Computed values

Be2GeN2 in Cmc21, No. 36, temperature: 300 | Boltzmann equation in PET-MAD, on a structure that the potential relaxed and DFT didn't | share of the lattice thermal conductivity that is tunnelling between modes at 300 K by the Boltzmann equation in a learned potential 0.00 % | share of the heat-carrying phonons' scattering that is by four-phonon collisions at 300 K by the Boltzmann equation in a learned potential 3.0 % | free path beyond which half of the heat is carried at 300 K by the Boltzmann equation in a learned potential 84.7 nm | lattice thermal conductivity along a at 300 K by the Boltzmann equation in a learned potential 28.12 W/(m K) | lattice thermal conductivity along b at 300 K by the Boltzmann equation in a learned potential 45.05 W/(m K) | lattice thermal conductivity along c at 300 K by the Boltzmann equation in a learned potential 81.46 W/(m K)
PbTiO3 in Cmc21, temperature: 300 | Boltzmann equation in PET-MAD, on a structure that the potential relaxed and DFT didn't | share of the lattice thermal conductivity that is tunnelling between modes at 300 K by the Boltzmann equation in a learned potential 6.78 % | share of the heat-carrying phonons' scattering that is by four-phonon collisions at 300 K by the Boltzmann equation in a learned potential 9.4 % | free path beyond which half of the heat is carried at 300 K by the Boltzmann equation in a learned potential 12.1 nm | lattice thermal conductivity along a at 300 K by the Boltzmann equation in a learned potential 2.70 W/(m K) | lattice thermal conductivity along b at 300 K by the Boltzmann equation in a learned potential 2.03 W/(m K) | lattice thermal conductivity along c at 300 K by the Boltzmann equation in a learned potential 7.16 W/(m K); vs lab value: PbTiO3 (P4mm): thermal conductivity 2 W/(m K) (single crystal)
MgCdZnAs2 in I41/acd, No. 142, temperature: 300 | Boltzmann equation in PET-MAD, on a structure that the potential relaxed and DFT didn't | share of the lattice thermal conductivity that is tunnelling between modes at 300 K by the Boltzmann equation in a learned potential 48.28 % | share of the heat-carrying phonons' scattering that is by four-phonon collisions at 300 K by the Boltzmann equation in a learned potential 11.7 % | free path beyond which half of the heat is carried at 300 K by the Boltzmann equation in a learned potential 26.2 nm | lattice thermal conductivity along a at 300 K by the Boltzmann equation in a learned potential 0.64 W/(m K) | lattice thermal conductivity along b at 300 K by the Boltzmann equation in a learned potential 0.64 W/(m K) | lattice thermal conductivity along c at 300 K by the Boltzmann equation in a learned potential 0.57 W/(m K)
NaTaSe2 in P63/mmc, No. 194, temperature: 300 | Boltzmann equation in PET-MAD, on a structure that the potential relaxed and DFT didn't | share of the lattice thermal conductivity that is tunnelling between modes at 300 K by the Boltzmann equation in a learned potential 1.63 % | share of the heat-carrying phonons' scattering that is by four-phonon collisions at 300 K by the Boltzmann equation in a learned potential 7.5 % | free path beyond which half of the heat is carried at 300 K by the Boltzmann equation in a learned potential 32.1 nm | lattice thermal conductivity along a at 300 K by the Boltzmann equation in a learned potential 10.80 W/(m K) | lattice thermal conductivity along b at 300 K by the Boltzmann equation in a learned potential 10.80 W/(m K) | lattice thermal conductivity along c at 300 K by the Boltzmann equation in a learned potential 2.88 W/(m K)
YMgIn3SnN6 in P21, No. 4, temperature: 300, grain: 50 | Boltzmann equation in PET-MAD, on a structure that the potential relaxed and DFT didn't | share of the lattice thermal conductivity that is tunnelling between modes at 300 K by the Boltzmann equation in a learned potential 1.00 % | share of the heat-carrying phonons' scattering that is by four-phonon collisions at 300 K by the Boltzmann equation in a learned potential 4.0 % | free path beyond which half of the heat is carried at 300 K by the Boltzmann equation in a learned potential 174.1 nm | lattice thermal conductivity along a at 300 K by the Boltzmann equation in a learned potential 26.63 W/(m K) | lattice thermal conductivity along b at 300 K by the Boltzmann equation in a learned potential 28.06 W/(m K) | lattice thermal conductivity along c at 300 K by the Boltzmann equation in a learned potential 21.37 W/(m K)
MgZn3O4 in P-43m, No. 215, temperature: 300, grain: 20 | Boltzmann equation in PET-MAD, on a structure that the potential relaxed and DFT didn't | share of the lattice thermal conductivity that is tunnelling between modes at 300 K by the Boltzmann equation in a learned potential 1.39 % | share of the heat-carrying phonons' scattering that is by four-phonon collisions at 300 K by the Boltzmann equation in a learned potential 8.4 % | free path beyond which half of the heat is carried at 300 K by the Boltzmann equation in a learned potential 159.3 nm | lattice thermal conductivity along a at 300 K by the Boltzmann equation in a learned potential 38.75 W/(m K) | lattice thermal conductivity along b at 300 K by the Boltzmann equation in a learned potential 38.75 W/(m K) | lattice thermal conductivity along c at 300 K by the Boltzmann equation in a learned potential 38.75 W/(m K)
ZnAl3ZrN5 in P3m1, No. 156, temperature: 300 | Boltzmann equation in PET-MAD, on a structure that the potential relaxed and DFT didn't | share of the lattice thermal conductivity that is tunnelling between modes at 300 K by the Boltzmann equation in a learned potential 1.38 % | share of the heat-carrying phonons' scattering that is by four-phonon collisions at 300 K by the Boltzmann equation in a learned potential 4.7 % | free path beyond which half of the heat is carried at 300 K by the Boltzmann equation in a learned potential 40.1 nm | lattice thermal conductivity along a at 300 K by the Boltzmann equation in a learned potential 39.48 W/(m K) | lattice thermal conductivity along b at 300 K by the Boltzmann equation in a learned potential 39.48 W/(m K) | lattice thermal conductivity along c at 300 K by the Boltzmann equation in a learned potential 11.52 W/(m K)
SiPS in Pnma, temperature: 300 | Boltzmann equation in PET-MAD, on a structure that the potential relaxed and DFT didn't | share of the lattice thermal conductivity that is tunnelling between modes at 300 K by the Boltzmann equation in a learned potential 0.73 % | share of the heat-carrying phonons' scattering that is by four-phonon collisions at 300 K by the Boltzmann equation in a learned potential 6.5 % | free path beyond which half of the heat is carried at 300 K by the Boltzmann equation in a learned potential 90.5 nm | lattice thermal conductivity along a at 300 K by the Boltzmann equation in a learned potential 6.31 W/(m K) | lattice thermal conductivity along b at 300 K by the Boltzmann equation in a learned potential 43.93 W/(m K) | lattice thermal conductivity along c at 300 K by the Boltzmann equation in a learned potential 9.63 W/(m K)
KLi2Al3As2P2 in I-4m2, temperature: 300 | Boltzmann equation in PET-MAD, on a structure that the potential relaxed and DFT didn't | share of the lattice thermal conductivity that is tunnelling between modes at 300 K by the Boltzmann equation in a learned potential 2.71 % | share of the heat-carrying phonons' scattering that is by four-phonon collisions at 300 K by the Boltzmann equation in a learned potential 17.8 % | free path beyond which half of the heat is carried at 300 K by the Boltzmann equation in a learned potential 24.5 nm | lattice thermal conductivity along a at 300 K by the Boltzmann equation in a learned potential 7.18 W/(m K) | lattice thermal conductivity along b at 300 K by the Boltzmann equation in a learned potential 7.18 W/(m K) | lattice thermal conductivity along c at 300 K by the Boltzmann equation in a learned potential 1.60 W/(m K)
NiTe2O5 in Pbcn, No. 60, temperature: 300 | Boltzmann equation in PET-OMat, on a structure that the potential relaxed and DFT didn't | share of the lattice thermal conductivity that is tunnelling between modes at 300 K by the Boltzmann equation in a learned potential 15.77 % | share of the heat-carrying phonons' scattering that is by four-phonon collisions at 300 K by the Boltzmann equation in a learned potential 6.5 % | free path beyond which half of the heat is carried at 300 K by the Boltzmann equation in a learned potential 27.1 nm | lattice thermal conductivity along a at 300 K by the Boltzmann equation in a learned potential 2.62 W/(m K) | lattice thermal conductivity along b at 300 K by the Boltzmann equation in a learned potential 2.14 W/(m K) | lattice thermal conductivity along c at 300 K by the Boltzmann equation in a learned potential 2.08 W/(m K)
Sr2Al2TiGeB2O12 in P-3, No. 147, temperature: 300 | Boltzmann equation in PET-MAD, on a structure that the potential relaxed and DFT didn't | share of the lattice thermal conductivity that is tunnelling between modes at 300 K by the Boltzmann equation in a learned potential 13.02 % | share of the heat-carrying phonons' scattering that is by four-phonon collisions at 300 K by the Boltzmann equation in a learned potential 8.9 % | free path beyond which half of the heat is carried at 300 K by the Boltzmann equation in a learned potential 9.5 nm | lattice thermal conductivity along a at 300 K by the Boltzmann equation in a learned potential 5.30 W/(m K) | lattice thermal conductivity along b at 300 K by the Boltzmann equation in a learned potential 5.30 W/(m K) | lattice thermal conductivity along c at 300 K by the Boltzmann equation in a learned potential 1.51 W/(m K)
CuBe2AlTe4 in I-4, No. 82, temperature: 300 | Boltzmann equation in PET-MAD, on a structure that the potential relaxed and DFT didn't | share of the lattice thermal conductivity that is tunnelling between modes at 300 K by the Boltzmann equation in a learned potential 0.32 % | share of the heat-carrying phonons' scattering that is by four-phonon collisions at 300 K by the Boltzmann equation in a learned potential 11.2 % | free path beyond which half of the heat is carried at 300 K by the Boltzmann equation in a learned potential 214.2 nm | lattice thermal conductivity along a at 300 K by the Boltzmann equation in a learned potential 17.90 W/(m K) | lattice thermal conductivity along b at 300 K by the Boltzmann equation in a learned potential 17.90 W/(m K) | lattice thermal conductivity along c at 300 K by the Boltzmann equation in a learned potential 16.10 W/(m K)
B2O3 in P3121, No. 152, temperature: 300 | Boltzmann equation in PET-MAD, on a structure that the potential relaxed and DFT didn't | share of the lattice thermal conductivity that is tunnelling between modes at 300 K by the Boltzmann equation in a learned potential 5.03 % | share of the heat-carrying phonons' scattering that is by four-phonon collisions at 300 K by the Boltzmann equation in a learned potential 11.2 % | free path beyond which half of the heat is carried at 300 K by the Boltzmann equation in a learned potential 12.9 nm | lattice thermal conductivity along a at 300 K by the Boltzmann equation in a learned potential 9.74 W/(m K) | lattice thermal conductivity along b at 300 K by the Boltzmann equation in a learned potential 9.74 W/(m K) | lattice thermal conductivity along c at 300 K by the Boltzmann equation in a learned potential 5.00 W/(m K); vs lab value: B2O3 (amorphous): thermal conductivity 0.58 W/(m K) (300 K), thermal conductivity 0.52 W/(m K) (298 K, hot-wire)
LiCo4InO8 in F-43m, No. 216, temperature: 300 | Boltzmann equation in PET-MAD, on a structure that the potential relaxed and DFT didn't | share of the lattice thermal conductivity that is tunnelling between modes at 300 K by the Boltzmann equation in a learned potential 1.96 % | share of the heat-carrying phonons' scattering that is by four-phonon collisions at 300 K by the Boltzmann equation in a learned potential 2.8 % | free path beyond which half of the heat is carried at 300 K by the Boltzmann equation in a learned potential 101.9 nm | lattice thermal conductivity along a at 300 K by the Boltzmann equation in a learned potential 28.16 W/(m K) | lattice thermal conductivity along b at 300 K by the Boltzmann equation in a learned potential 28.16 W/(m K) | lattice thermal conductivity along c at 300 K by the Boltzmann equation in a learned potential 28.16 W/(m K)
BiAlHfO5 in P-1, No. 2, temperature: 300 | Boltzmann equation in PET-MAD, on a structure that the potential relaxed and DFT didn't | share of the lattice thermal conductivity that is tunnelling between modes at 300 K by the Boltzmann equation in a learned potential 13.10 % | share of the heat-carrying phonons' scattering that is by four-phonon collisions at 300 K by the Boltzmann equation in a learned potential 8.8 % | free path beyond which half of the heat is carried at 300 K by the Boltzmann equation in a learned potential 22.0 nm | lattice thermal conductivity along a at 300 K by the Boltzmann equation in a learned potential 3.07 W/(m K) | lattice thermal conductivity along b at 300 K by the Boltzmann equation in a learned potential 2.97 W/(m K) | lattice thermal conductivity along c at 300 K by the Boltzmann equation in a learned potential 2.62 W/(m K)
LiInF4 in I41/a, No. 88, temperature: 300 | Boltzmann equation in PET-MAD, on a structure that the potential relaxed and DFT didn't | share of the lattice thermal conductivity that is tunnelling between modes at 300 K by the Boltzmann equation in a learned potential 17.30 % | share of the heat-carrying phonons' scattering that is by four-phonon collisions at 300 K by the Boltzmann equation in a learned potential 7.4 % | free path beyond which half of the heat is carried at 300 K by the Boltzmann equation in a learned potential 12.3 nm | lattice thermal conductivity along a at 300 K by the Boltzmann equation in a learned potential 3.65 W/(m K) | lattice thermal conductivity along b at 300 K by the Boltzmann equation in a learned potential 3.65 W/(m K) | lattice thermal conductivity along c at 300 K by the Boltzmann equation in a learned potential 3.70 W/(m K)
AlSbO4 in Cmmm, No. 65, temperature: 300 | Boltzmann equation in PET-MAD, on a structure that the potential relaxed and DFT didn't | share of the lattice thermal conductivity that is tunnelling between modes at 300 K by the Boltzmann equation in a learned potential 0.63 % | share of the heat-carrying phonons' scattering that is by four-phonon collisions at 300 K by the Boltzmann equation in a learned potential 2.6 % | free path beyond which half of the heat is carried at 300 K by the Boltzmann equation in a learned potential 64.8 nm | lattice thermal conductivity along a at 300 K by the Boltzmann equation in a learned potential 45.07 W/(m K) | lattice thermal conductivity along b at 300 K by the Boltzmann equation in a learned potential 25.99 W/(m K) | lattice thermal conductivity along c at 300 K by the Boltzmann equation in a learned potential 53.31 W/(m K)
Cd2SnSiAs4 in I-4, No. 82, temperature: 300, grain: 50 | Boltzmann equation in PET-MAD, on a structure that the potential relaxed and DFT didn't | share of the lattice thermal conductivity that is tunnelling between modes at 300 K by the Boltzmann equation in a learned potential 1.01 % | share of the heat-carrying phonons' scattering that is by four-phonon collisions at 300 K by the Boltzmann equation in a learned potential 12.2 % | free path beyond which half of the heat is carried at 300 K by the Boltzmann equation in a learned potential 205.3 nm | lattice thermal conductivity along a at 300 K by the Boltzmann equation in a learned potential 6.84 W/(m K) | lattice thermal conductivity along b at 300 K by the Boltzmann equation in a learned potential 6.84 W/(m K) | lattice thermal conductivity along c at 300 K by the Boltzmann equation in a learned potential 6.29 W/(m K)
AgLaPd2O4 in P42/mmc, temperature: 300 | Boltzmann equation in PET-MAD, on a structure that the potential relaxed and DFT didn't | share of the lattice thermal conductivity that is tunnelling between modes at 300 K by the Boltzmann equation in a learned potential 8.57 % | share of the heat-carrying phonons' scattering that is by four-phonon collisions at 300 K by the Boltzmann equation in a learned potential 8.9 % | free path beyond which half of the heat is carried at 300 K by the Boltzmann equation in a learned potential 10.9 nm | lattice thermal conductivity along a at 300 K by the Boltzmann equation in a learned potential 1.97 W/(m K) | lattice thermal conductivity along b at 300 K by the Boltzmann equation in a learned potential 1.97 W/(m K) | lattice thermal conductivity along c at 300 K by the Boltzmann equation in a learned potential 6.51 W/(m K)
Cu2HgO2 in C2/m, No. 12, temperature: 300 | Boltzmann equation in PET-MAD, on a structure that the potential relaxed and DFT didn't | share of the lattice thermal conductivity that is tunnelling between modes at 300 K by the Boltzmann equation in a learned potential 7.01 % | share of the heat-carrying phonons' scattering that is by four-phonon collisions at 300 K by the Boltzmann equation in a learned potential 20.1 % | free path beyond which half of the heat is carried at 300 K by the Boltzmann equation in a learned potential 5.0 nm | lattice thermal conductivity along a at 300 K by the Boltzmann equation in a learned potential 3.83 W/(m K) | lattice thermal conductivity along b at 300 K by the Boltzmann equation in a learned potential 2.34 W/(m K) | lattice thermal conductivity along c at 300 K by the Boltzmann equation in a learned potential 3.07 W/(m K)
ZnGeO3 in P63/mmc, No. 194, temperature: 300 | Boltzmann equation in PET-MAD, on a structure that the potential relaxed and DFT didn't | share of the lattice thermal conductivity that is tunnelling between modes at 300 K by the Boltzmann equation in a learned potential 11.26 % | share of the heat-carrying phonons' scattering that is by four-phonon collisions at 300 K by the Boltzmann equation in a learned potential 12.3 % | free path beyond which half of the heat is carried at 300 K by the Boltzmann equation in a learned potential 6.8 nm | lattice thermal conductivity along a at 300 K by the Boltzmann equation in a learned potential 3.96 W/(m K) | lattice thermal conductivity along b at 300 K by the Boltzmann equation in a learned potential 3.96 W/(m K) | lattice thermal conductivity along c at 300 K by the Boltzmann equation in a learned potential 5.35 W/(m K)
Hg2CdZnTe4 in I-42m, No. 121, temperature: 300 | Boltzmann equation in PET-MAD, on a structure that the potential relaxed and DFT didn't | share of the lattice thermal conductivity that is tunnelling between modes at 300 K by the Boltzmann equation in a learned potential 5.26 % | share of the heat-carrying phonons' scattering that is by four-phonon collisions at 300 K by the Boltzmann equation in a learned potential 28.0 % | free path beyond which half of the heat is carried at 300 K by the Boltzmann equation in a learned potential 54.8 nm | lattice thermal conductivity along a at 300 K by the Boltzmann equation in a learned potential 1.50 W/(m K) | lattice thermal conductivity along b at 300 K by the Boltzmann equation in a learned potential 1.50 W/(m K) | lattice thermal conductivity along c at 300 K by the Boltzmann equation in a learned potential 1.18 W/(m K)
Mg2ThSiN4 in P3121, No. 152, temperature: 300 | Boltzmann equation in PET-MAD, on a structure that the potential relaxed and DFT didn't | share of the lattice thermal conductivity that is tunnelling between modes at 300 K by the Boltzmann equation in a learned potential 32.29 % | share of the heat-carrying phonons' scattering that is by four-phonon collisions at 300 K by the Boltzmann equation in a learned potential 7.4 % | free path beyond which half of the heat is carried at 300 K by the Boltzmann equation in a learned potential 22.8 nm | lattice thermal conductivity along a at 300 K by the Boltzmann equation in a learned potential 1.61 W/(m K) | lattice thermal conductivity along b at 300 K by the Boltzmann equation in a learned potential 1.61 W/(m K) | lattice thermal conductivity along c at 300 K by the Boltzmann equation in a learned potential 2.59 W/(m K)
PbMoO4 in P21/c, temperature: 300 | Boltzmann equation in PET-MAD, on a structure that the potential relaxed and DFT didn't | share of the lattice thermal conductivity that is tunnelling between modes at 300 K by the Boltzmann equation in a learned potential 66.64 % | share of the heat-carrying phonons' scattering that is by four-phonon collisions at 300 K by the Boltzmann equation in a learned potential 13.8 % | free path beyond which half of the heat is carried at 300 K by the Boltzmann equation in a learned potential 0.8 nm | lattice thermal conductivity along a at 300 K by the Boltzmann equation in a learned potential 0.47 W/(m K) | lattice thermal conductivity along b at 300 K by the Boltzmann equation in a learned potential 0.78 W/(m K) | lattice thermal conductivity along c at 300 K by the Boltzmann equation in a learned potential 0.66 W/(m K); vs lab value: PbMoO4 (I41/a): thermal conductivity 1.5 W/(m K) (295 K, quoted from Pinnow et al.), thermal conductivity 1.5 W/(m K) (along c)